First-principles data

1. MnFe₂CoNi₈ (space group C2/m), uniaxial strain ∥ [100]: +2%: RPBE total magnetic moment per atom 1.31 μB/atom
2. tetragonal perovskite PbTiO₃, uniaxial strain ∥ [110]: +2.4%: DFT (PBEsol) V/N 12.5 Å^3/atom [measured: unstrained PbTiO3 (P4mm): volume 12.67 Å³/atom (158 K, diffraction)]
3. IrAl (space group P3m1), -2% biaxial strain in the (0001) plane: r2SCAN meta-GGA calculated bandgap energy 0.00 eV
4. GaAl₃O₆ (space group R3), under biaxial strain of +1.5% in the (0001) plane, other dimensions fixed: DFT-LDA mean nearest-neighbour (NN) spacing 1.876 angstrom, shortest center-to-vertex distance in the Al coordination polyhedron 1.870 angstrom, largest Al–ligand distance in the first coordination shell 1.984 angstrom
5. NbWV2O8 (space group P2/m), +2% uniaxial strain along [100]: PET-OMat-S (machine-learned potential) (remark: doubtful: it relaxed to a cell whose proportions differ from the given one's by over 8%) V/N 11.6 Å^3/atom
6. Hg₂ClI (space group I4mm): HSE06@PBE calculated E_g^dir 3.386 eV
7. IrRhCo2 (space group Cm), +2% uniaxial strain along [010]: DFT (PBEsol) V/N 12.3 Å^3/atom
8. GaAlO3 (space group R3c), -1.2% biaxial strain in the (0001) plane: DFT (PBEsol) strain-induced change in total energy 4.583 meV per atom, mean in-plane stress σ_∥ (positive = tensile) -6.455 GPa
9. multilayer Ti₃C₂ MXene, at 6 gigapascals: DFT (PBEsol) (remark: doubtful) DOS within ~0.2 eV of E_F 0.277 states/eV per atom
10. NiSi2 (space group Fm-3m): DFT (PBEsol) V/N 13.1 Å^3/atom [measured: volume 13.17 Å³/atom (diffraction)]
11. Ga₄Sb₃As (space group P4̄3m), in the In₄Sb₃As lattice: DFT (PBEsol) mean nearest-neighbour (NN) spacing 2.736 angstrom, avg. NN distance at the Ga site (4 neighbors) 2.779 angstrom
12. Al₂Ni (space group Fm3̄m), in the Al₂Cu lattice: WC DOS within ~0.2 eV of E_F 0.451 states/eV per atom, mean Fermi velocity ⟨v_F⟩ 8.753 10⁵ m/s, max. atomic spin moment m_s 0.000 μ_B